Simulation summary

Q: What does HSE give for Pb2SnSSe2 (space group P-3m1, #164) (remark: doubtful: it includes the strain energy of another functional's geometry)?
A: The ΔEf is -0.52 eV per atom.

Q: What does r2SCAN+rVV10 give for a (0001)-oriented Ni3AuSb8 surface (space group R-3, #148) (7.3 Å thick)?
A: The WF is 4.68 eV.

Q: What does PBEsol+DMFT give for CrRh6Pd (space group P4/mmm, #123)?
A: The computed band gap is 0.00 eV.

Task: estimate the r²SCAN result for Ag2HgGeS2Se2 (space group Fmm2).
Answer: computed smallest valence-to-conduction band gap at the same k-point 0.217 eV

Q: What does rSCAN give for a thin (100)-oriented layer of gallium antimonide (thickness ≈ 14 Å, Bi substituted for the outermost Sb)?
A: The mean density of states in a window of roughly ±0.2 eV centred on EF is 0.414 states/eV per atom.

Task: estimate the r²SCAN result for the (010) surface of Ga2AlPAs2 (space group Imm2) (17.8 Å film).
Answer: surface energy 0.71 J m-2

Q: What does DFT-LDA give for a (010)-oriented In2AlN2P surface (space group Imm2, #44) (7.5 Å thick) (remark: doubtful: it includes the strain energy of another functional's geometry)?
A: The surface energy is 0.64 J m-2.

Q: What does r²SCAN give for Ca2Nb4Ir3Pt (space group Amm2, #38)?
A: The B0 is 150 GPa.

As measured, Ni3Fe (Pm-3m) has an ordered moment of 2.99 μB (Cu3Au type, for Fe, ordered state).
Task: estimate the DFT-LDA result for L12 Ni3Fe (space group Pm-3m).
Answer: mean density of states in a window of roughly ±0.4 eV centred on EF 1.036 states/eV per atom, spin polarization near EF -55.39 % and largest atomic spin magnetic moment 2.761 μB

When SrGd2O4 (Pnma) is measured, the ordered moment is 6.8 μB (for Gd, 1.6 K, powder neutron diffraction).
Q: What does r²SCAN give for SrGd2O4 (space group Fd-3m, #227)?
A: The largest atomic spin magnetic moment is 6.746 μB.

Q: What does r²SCAN give for a niobium substitutional (Nb_{Sb}) in A7 antimony (substitution level 1/54)?
A: The a is 4.338 angstrom, the lattice parameter c is 11.40 angstrom, the doped-site bond distance d_avg, averaged over the 6 nearest neighbours is 2.891 angstrom and the change in average atomic volume is -1.775 %.

Q: What does r2SCAN+SOC give for neutral copper on the zinc site (Cu_{Zn}) in SrIrCuZn (space group R3m, #160) (32 atoms per supercell)?
A: The mean density of states in a window of roughly ±0.4 eV centred on EF is 0.460 states/eV per atom.